{"formula": "Ti2Na2Sb2O", "sg": "I4/mmm", "experimental value": "Debye temperature 209 K (calorimetric, low-temperature heat capacity fit)", "xc": "PBE+D3", "longitudinal sound velocity [km s⁻¹]": 4.51, "transverse sound velocity [km s⁻¹]": 2.39, "Debye temperature [K]": 290}